First-principles data

Within r2SCAN+rVV10, the (120) surface of Ga2SbAs (Pmn21) is found to have a surface energy of 0.6 J/m2.
TiTa4N6 (No. 182) was studied in DFT-PBEsol, where its density equals 12.13 g/cm³, its energy above competing phases equals -22 meV/atom and its states at Fermi level equals 0.08 per eV per atom.
Within r2SCAN+rVV10, InOBr (No. 87) is found to have a change of the mean refractive index with pressure of 6.21 10⁻³ per GPa, a largest stress-optic coefficient of 19.64 per TPa, a largest acousto-optic figure of merit for longitudinal sound of 13.58 10⁻¹⁵ s³/kg and a largest Brillouin figure n⁷p²/ρv of 240 10⁻⁹ m² s/kg.
Within DFT (r2SCAN), Na2ZnF4 (No. 55) is found to have a bulk modulus of 62 GPa.
Within DFT (r2SCAN), ScGaO3 (0001) (No. 148) is found to have an ionization energy of 7.0 eV.
CsAgCuNbTe4 (No. 40) (temperature: 300) was studied in hybrid DFT (HSE06), where its lattice thermal conductivity along c at 300 K by the Boltzmann equation in HSE06 equals 0.40 W/(m K).
SbSe (No. 64) (temperature: 300) was studied in Boltzmann equation in r2SCAN+rVV10, where its mean lattice thermal conductivity at 300 K by the Boltzmann equation in r2SCAN equals 1.15 W/(m K), its mean width of the phonons, as a share of their frequency, at 300 K by the Boltzmann equation in r2SCAN equals 6.58 % and its share of the lattice thermal conductivity that is tunnelling between modes at 300 K by the Boltzmann equation in r2SCAN equals 13.65 %.
ordered Hg0.2Zn0.8Te (No. 160) was studied in HSE06+D3, where its formation energy equals -0.5 eV/atom.
Within DFT (r2SCAN), Cs2TlGe3F9 (P1) is found to have a net magnetic moment of 0.0 μB/atom.
Within DFT (r2SCAN), Ni2In-type CaF2 (No. 194) is found to have a volume of 12 Å³/atom. Experiment gives CaF2 (Fm-3m) a volume of 13.59 Å³/atom (diffraction).
Within r2SCAN+U, GdNi14O16 (No. 123) is found to have a formation energy of -1.3 eV/atom.
Within DFT (r2SCAN), LaSm2Th4N7 (No. 166) is found to have a contrast of the reflectance between polarisations at 633 nm of 16 points and a redness a* less yellowness b* of 51.